Co2GaGe (space group Fm-3m, no. 225), on the lattice of Co2AlGe
functional: HSE06
calculated energy band gap: 0.0 eV

Zr2NbMn2 (space group Immm, no. 71)
functional: HSE06
calculated energy band gap: 0.0 eV

HfPt2Se4Te2 (space group Cm, no. 8), +1% biaxial strain in the (001) plane
functional: LDA
calculated energy band gap: 0.0 eV

ZnNb2Se6 (space group C2/m)
functional: PBEsol+DMFT
calculated energy band gap: 0.0 eV

La3CdO4 (space group Pm-3m, no. 221)
functional: HISS
calculated energy band gap: 0.0 eV

alpha-SrSiO3, +2.4% uniaxial strain along [010]
functional: r²SCAN+D3(BJ)
calculated energy band gap: 5.2 eV

Pb4GeS5 (space group I4, no. 79)
functional: mBEEF
calculated energy band gap: 1.0 eV

Ti2MoGe2Si4 (space group C222, no. 21), +1.5% biaxial strain in the (100) plane, other dimensions held
functional: r²SCAN-L
calculated energy band gap: 0.0 eV

AlGaO3 (space group C2/c, no. 15), +0.8% biaxial strain in the (001) plane
functional: DD-r²SCANH
calculated energy band gap: 6.3 eV
observed: AlGaO3 (alloy, R-3c): band gap 6.45 eV (film, XPS energy-loss onset)

HgPbF6 (space group P-3, no. 147)
functional: HSE06
calculated energy band gap: 0.0 eV

C7H6N4O (space group P-1)
functional: HSE06+D3
calculated energy band gap: 3.1 eV

Si (space group C2/m, no. 12)
functional: GW (G₀W₀@PBEsol)
calculated energy band gap: 0.7 eV
observed: Si (diamond-type): band gap 1.1 eV (indirect)